Computed values

When hexagonal lithium iodide is calculated with r2SCAN+rVV10, the volume is 32.1 Å³/atom. As measured, LiI (Fm-3m) has a volume of 27.00 Å³/atom (diffraction).
When fluorite thorium(IV) oxide is calculated with r2SCAN+rVV10, the energy of formation is -4.25 eV/atom. Experiment gives it a formation enthalpy of -293.2 kcal/mol (face-centered cubic, 298 K).
When HgZn2Te3 in Cc is calculated with Boltzmann equation in r2SCAN, the ratio of the best direction's lattice thermal conductivity to the worst's at 300 K by the Boltzmann equation in r2SCAN is 1.31, the lattice thermal conductivity in its worst direction at 300 K by the Boltzmann equation in r2SCAN is 1.46 W/(m K), the mean width of the phonons, as a share of their frequency, in r2SCAN at 300 K is 2.3 % and the mean lattice thermal conductivity at 300 K by the Boltzmann equation in r2SCAN is 1.74 W/(m K).
We ran hybrid DFT (HSE06) on Sr3CaO4 in Cmmm and found that its calculated least direct gap is 4.84 eV.
When eta-Fe3Nb3N in Fd-3m, no. 227 is calculated with DFT (r2SCAN), the density is 8.16 g/cm³, the energy above competing phases is -16 meV/atom, the cohesive energy is 5.92 eV/atom and the states at Fermi level is 0.43 per eV per atom.
When Ta3AlC in Cmcm is calculated with HSE06, intrinsic part, bands filled at 300 K, the spin Hall conductivity in HSE06 is -1032 ħ/e S/cm and the spin Hall conductivity in HSE06 with the spin along its own flow is 133 ħ/e S/cm.
We ran DFT (r2SCAN) on zinc-blende beryllium monosulfide and found that its Debye mean of the sound speeds is 5.98 km/s, its highest sound speed in any direction is 9.51 km/s, its lowest sound speed in any direction is 4.62 km/s, its acoustic impedance of a polycrystal is 21.2 MRayl and its least lattice thermal conductivity at 300 K by Cahill's model is 1.36 W/(m K).
We ran hybrid DFT (HSE06) on Ag2GeTeO6 in R3 and found that its calculated least direct gap is 2.02 eV.